Task: estimate the MACE-MPA-0 (machine-learned potential) result for InAl6As3Sb4 (R3m).
Answer: mean atomic volume 27.7 Å³/atom

Q: What does GGA-PBEsol give for FePt3Cd2 (P4/mmm)?
A: The net magnetic moment μ is 0.59 μB per atom.

Experiment gives unstrained NiSi (Pnma) a band gap of 0 eV (a metal, no gap).
Task: estimate the PBEsol+DMFT result for NiSi (Pmmn) (+1.12% shear strain between [001] and [010]).
Answer: calculated E_gap 0.00 eV

Q: What does rev-vdW-DF2 give for HfRh4In2Si (P4/mmm) (+2% biaxial strain in the (001) plane)?
A: The mean density of states in a window of roughly ±0.2 eV centred on E_F is 0.619 states/eV per atom.

Q: What does GGA-PBEsol give for Sc5Al3C (P6_3/mcm)?
A: The mean atomic volume is 19.1 Å³/atom.

Q: What does GGA-PBEsol give for Ga2SbB2As5 (Cm) (on the lattice of Ga2AlB2As5)?
A: The calculated E_gap is 0.00 eV.

Task: estimate the r²SCAN+SOC result for Sc6Bi2SbTe3 (C2/m) (-1.5% biaxial strain in the (001) plane).
Answer: mean density of states in a window of roughly ±0.4 eV centred on E_F 0.558 states/eV per atom, total energy per atom referenced to zero strain 3.728 meV per atom and mean in-plane stress σ_∥ (positive = tensile) -1.518 GPa

Q: What does r²SCAN+D3(BJ) give for C4H4GaI3N2 (P-1) (at 4 GPa)?
A: The longest N–X distance (X = first-shell neighbor) is 1.333 Å and the relative change in volume ΔV/V_0 is -18.95 %.

Q: What does r²SCAN give for Rb6Fe2O5 (Cm)?
A: The electron effective mass m* is 0.71 mₑ.

Q: What does GGA-PBEsol give for MnCoAl4O8 (F-43m) (remark: not the ground state; without LO-TO splitting)?
A: The ω_max(Γ) is 762 cm⁻¹.

Task: estimate the r²SCAN result for YAsTe (Pnma).
Answer: mean atomic volume 25.7 Å³/atom

Measurements on NpGa2 (P6/mmm) find an ordered moment of 2.39 μB (for Np, Mössbauer spectroscopy and magnetization).
Q: What does r²SCAN give for NpGa2 (Fd-3m)?
A: The mean density of states in a window of roughly ±0.2 eV centred on E_F is 0.872 states/eV per atom, the spin polarization around the Fermi energy is 43.48 % and the maximum local spin moment is 3.900 μ_B.

Task: estimate the GGA-PBEsol result for Fe4CoGa5 (P4/mmm).
Answer: formation energy from the elements -0.16 eV atom⁻¹

Q: What does MS2 give for LiTiSn2O6 (I4/m) (remark: doubtful: it includes the strain energy of another functional's geometry)?
A: The formation energy from the elements is -1.87 eV atom⁻¹.

Q: What does GGA-PBEsol give for Mg4Ge4Te3SSe4 (P1)?
A: The directionally averaged hole effective mass (harmonic mean) is 0.787 mₑ.

Q: What does GGA-PBEsol give for CaIr2Sn7 (I4/mmm)?
A: The mean atomic volume is 23.0 Å³/atom.